Computed values

formula; symmetry; case; experiment; functional; remark; highest-frequency Γ mode without LO–TO splitting [1/cm]
TlSiS3; P-31m, No. 162; -; -; rVV10; without LO-TO splitting; 488
Pb3STe2; Imm2; on the lattice of Hg3STe2; -; r²SCAN; "doubtful: the cells may differ in a second way, such as a distortion that only some of them made, so their differences needn't come from the stated change; without LO-TO splitting"; 240
WO3; Pm-3m, No. 221; applied [001]–[110] shear of +6.75%; -; HSE06; without LO-TO splitting; 619
BaScAl; P4/nmm, No. 129; -; -; PBEsol; without LO-TO splitting; 241
Ti3TaIn2; P4/mmm, No. 123; -; -; PET-MAD-S 1.6 (machine-learned potential); without LO-TO splitting; 227
Zn6Te5S; Cm, No. 8; +2% equibiaxial strain in (001), other strain components zero; -; HSE06+D3(BJ); without LO-TO splitting; 275
YScCu2; Fm-3m; -; -; r²SCAN; without LO-TO splitting; 203
RbTlCuAuI4; C2; +0.5% uniaxial strain along [100]; -; r²SCAN; without LO-TO splitting; 242
YCd2PO6; R-3; -; -; r²SCAN; without LO-TO splitting; 802
TaNi2Al; Fm-3m, No. 225; +0.5% isotropic strain within the (001) plane; -; PET-MAD-S 1.6 (machine-learned potential); without LO-TO splitting; 293
AuGeAs2; C2/m, No. 12; +1.5% equibiaxial strain in (010), other strain components zero; -; PBEsol; without LO-TO splitting; 228
CoPtB2; Amm2, No. 38; -; -; PBEsol; without LO-TO splitting; 666
Ni3InSn2; P6/mmm, No. 191; +1.5% isotropic strain within the (0001) plane; -; PBEsol; without LO-TO splitting; 251
Cs2Li2SSe; P4mm, No. 99; -; -; PET-OMat-S (machine-learned potential); without LO-TO splitting; 344
BaMgZnGa2; I-4m2, No. 119; +2% uniaxial deformation along [110], cell otherwise fixed; -; MACE-MPA-0 (machine-learned potential); without LO-TO splitting; 202
Ge3Si7; I-4m2, No. 119; -; Ge3Si7 (alloy, Fd-3m): highest zone-centre phonon = 499 cm⁻¹ (film, Raman); r²SCAN; without LO-TO splitting; 503